Simulation summary

Q: What does DFT-PBEsol give for Pd<sub>4</sub>Zn<sub>3</sub>Si (space group P4/mmm, tetragonal)?
A: The ΔH<sub>f</sub> is -0.56 eV/atom.

Q: What does DFT-HSE06 give for AgCu<sub>2</sub>AsS<sub>4</sub> (space group I-42m, tetragonal)?
A: The net spin moment is 0.00 μ_B/atom.

Q: What does r2SCAN+rVV10 give for LiBiO<sub>2</sub>(OH)<sub>2</sub> (space group P2<sub>1</sub>/c, monoclinic)?
A: The net spin moment is 0.00 μ_B/atom.

Task: estimate the HSE06+D3 result for BiAuS<sub>2</sub> (space group Pnma, orthorhombic).
Answer: ΔH<sub>f</sub> -0.19 eV/atom

Q: What does r2SCANh give for Sc<sub>4</sub>TeS<sub>5</sub> (space group C2, monoclinic)?
A: The net spin moment is 0.00 μ_B/atom.

Q: What does DFT-r2SCAN give for TlAuSe2 (space group Cmcm)?
A: The net spin moment is 0.00 μ_B/atom.

Measurements on PtBi (P63/mmc) find a volume of 22.13 Å³/atom (diffraction).
Q: What does r2SCAN-L give for NiAs-type PtBi (space group P63/mmc)?
A: The average volume per atom is 23.6 A^3/atom.

Q: What does PET-OMATPES scaled to r2SCAN, in a cluster expansion on structures that the potential relaxed and DFT didn't give for Fe<sub>5</sub>Co<sub>4</sub>Ge (space group Cmmm, orthorhombic) (pair: Co Fe) (remark: or higher)?
A: The T for full site disorder (MLIP-based CE, DFT-scaled) is 4000 K.

Task: estimate the DFT-r2SCAN result for Ca<sub>14</sub>SnGe<sub>17</sub>O<sub>48</sub> (space group P1, triclinic).
Answer: net spin moment 0.00 μ_B/atom

Task: estimate the DFT-r2SCAN result for Li2Sr3B26 (space group Cmmm).
Answer: average volume per atom 9.8 A^3/atom

Task: estimate the DD-r2SCANH result for KSiB<sub>5</sub> (space group P4mm, tetragonal).
Answer: calculated band gap 0.97 eV

Task: estimate the DFT-r2SCAN result for Y<sub>5</sub>Ge<sub>4</sub>(001) surface (space group Cmce, orthorhombic).
Answer: surface formation energy 1.10 J m-2

Task: estimate the DFT-r2SCAN result for Sc<sub>4</sub>Zr<sub>3</sub>N<sub>8</sub> (space group R-3m, rhombohedral).
Answer: ΔH<sub>f</sub> -1.87 eV/atom

Q: What does HSE06, as a correction to r2SCAN+rVV10 give for Sb<sub>2</sub>AsS<sub>2</sub>(20-1) surface (space group C2/m, monoclinic)?
A: The HSE06 ionisation potential (IP) is 4.19 eV and the electron affinity χ of the lowest-energy surface calculated with HSE06 is 3.82 eV.

Q: What does DFT-r2SCAN give for NaRhSi<sub>2</sub>O<sub>6</sub> (space group C2/c, monoclinic)?
A: The energy relative to the most stable decomposition products is 11 meV atom⁻¹.

Q: What does r2SCAN+rVV10 give for GeNCl(0001) surface (space group R3m, rhombohedral) (remark: may be polar)?
A: The surface formation energy is 0.18 J m-2.

Task: estimate the r2SCAN+rVV10 result for SnGe<sub>17</sub>As<sub>2</sub> (space group R3m, rhombohedral).
Answer: shear modulus G 44 GPa and elastic modulus (E) 107 GPa

Q: What does r2SCAN+U give for KBa<sub>5</sub>BiZn<sub>3</sub>Ge<sub>5</sub>O<sub>21</sub> (space group P2<sub>1</sub>, monoclinic)?
A: The ΔH<sub>f</sub> is -2.26 eV/atom.

Q: What does DFT-r2SCAN give for SnV<sub>2</sub>O<sub>4</sub> (space group P1, triclinic)?
A: The ΔH<sub>f</sub> is -2.16 eV/atom.

Task: estimate the DFT-r2SCAN result for GaNb3O6 (space group P63/mcm).
Answer: ΔH<sub>f</sub> -2.41 eV/atom

Task: estimate the r2SCAN+rVV10 result for CsAgHg<sub>2</sub>Si<sub>2</sub>Te<sub>6</sub> (space group P-1, triclinic).
Answer: shear modulus G 7 GPa and elastic modulus (E) 20 GPa

Q: What does DFT-r2SCAN give for Hf<sub>8</sub>N(10-2) surface (space group P2/m, monoclinic)?
A: The surface formation energy is 2.13 J m-2.

Task: estimate the DFT-r2SCAN result for BiScSiO<sub>5</sub> (space group P2<sub>1</sub>/c, monoclinic).
Answer: ΔH<sub>f</sub> -2.79 eV/atom

Task: estimate the DFT-r2SCAN result for Co<sub>5</sub>Si<sub>3</sub> (space group P6<sub>3</sub>/mcm, hexagonal).
Answer: ρ 7.21 g/cm^3, energy relative to the most stable decomposition products 46 meV atom⁻¹, atomization energy per atom 5.00 eV/atom and density of states at the Fermi level 0.58 per eV per atom